Calculated properties

PBE predicts that cubic NiSb3 (#204) (using the RhSb3 cell parameters) has a density of states within about 0.4 eV of the Fermi level of 0.536 states/eV per atom.
SCAN predicts that orthorhombic TaW2 (#69) (-1.2% strain applied along the [001] axis) has a density of states within about 0.2 eV of the Fermi level of 0.426 states/eV per atom and a mean Fermi velocity of 8.125 10⁵ m/s.
MACE-MPA-0 (machine-learned potential) predicts that orthorhombic In4TeSeS2 (#42) has a formation energy of -0.4 eV per atom.
PBEsol gives rhombohedral Mg6ZnO7 (#166) a formation energy of -2.6 eV per atom.
PBEsol gives monoclinic PtGeNi2Si4 (#10) (remark: doubtful: it includes the strain energy of another functional's geometry) a formation energy of -0.3 eV per atom.
LDA gives MnNi2Sb (P42/mmc) (remark: not the ground state) a formation energy of 0.1 eV per atom.
r2SCAN gives 3R-TaS2 a density of states within about 0.2 eV of the Fermi level of 0.709 states/eV per atom and a mean Fermi velocity of 2.829 10⁵ m/s.
PBE predicts that rhombohedral PtCo3SiS2 (#166) has a net magnetic moment of 0.4 μB per atom.
PBE+D3(BJ) predicts that rhombohedral Sb3AsSe3 (#160) (+1.2% strain applied along the [1-100] axis) has a volume of 29 Å³ per atom.
LDA gives cubic Co (#225) an elastic Debye temperature of 541.2 K. In the lab, Co (Fm-3m) shows a Debye temperature of 410 K (cubic).
AM05 gives cubic perovskite BaNbO3 (Pm-3m) a volume of 14 Å³ per atom. When it is measured, the volume is 13.18 Å³/atom (diffraction).
rev-vdW-DF2 gives orthorhombic Si5C7 (#38) a longest distance from C to its first shell of neighbours of 1.759 Å.
PET-OMat-S (machine-learned potential) predicts that hexagonal close-packed K has an energy relative to the bcc structure of -0.36 meV/atom.
PBE+U gives tetragonal Ba5Mg4Eu4 (#87) a volume of 47 Å³ per atom.
PBEsol predicts that rhombohedral HgPbO3 (#155) (remark: doubtful: it includes the strain energy of another functional's geometry) has a formation energy of -0.7 eV per atom.
PBEsol predicts that tetragonal SrCaPCl (#123) has a density of 3.079 g/cm³, a mean distance to the nearest neighbour of 2.851 Å, a lattice constant a of 4.285 Å, a lattice constant c of 5.702 Å and a mean distance from the Cl site to its 6 nearest neighbours of 2.970 Å.